Computed values

As measured, ZnSe0.8S0.2 (P63mc) has a band gap of 2.84 eV (nanostructure, UV-vis absorption edge). At the DD-r²SCANH with spin-orbit coupling level, ordered ZnSe$_{0.8}$S$_{0.2}$ in I$\bar{4}$m2 shows a calculated band gap of 2.8 eV.
At the HSE06 hybrid DFT level, Ag2HgSnTe3S in Cm shows a calculated band gap of 0.6 eV.
According to HSE06 hybrid DFT, Ca7FeTa32O88 in C2 has a calculated band gap of 3.6 eV.
According to HSE06 hybrid DFT, Sb2AsTe2 in C2/m has a calculated band gap of 0.0 eV.
According to HSE06 hybrid DFT, KSr$_2$Si$_4$O$_{10}$F in P2$_1$/c has a calculated band gap of 6.7 eV.
At the DD-r²SCANH with spin-orbit coupling level, Mg5In2Se8 in P-3m1 shows a calculated band gap of 2.0 eV.
According to HSE06 hybrid DFT, ZnS$_2$O$_6$F$_2$ in R$\bar{3}$ has a calculated band gap of 7.3 eV.
At the HSE06+D3 level, RbAlO$_2$ in Fd$\bar{3}$m shows a calculated band gap of 5.2 eV.
According to HSE06+D3, ZrSe$_2$S in P2$_1$/m has a calculated band gap of 1.1 eV.
According to r2SCAN meta-GGA, FeRh$_4$Si$_2$ in Pnma has a calculated band gap of 0.0 eV.
At the G0W0 with spin-orbit coupling level, SrSnGeO$_5$ in C2/c shows a calculated band gap of 5.1 eV.
In experiments on AlAs (F-43m), the band gap is 2.15 eV (zincblende, 300 K, indirect). At the GW (G0W0@r²SCAN) level, zinc-blende AlAs in F-43m (start: r²SCAN) shows a calculated band gap of 2.5 eV.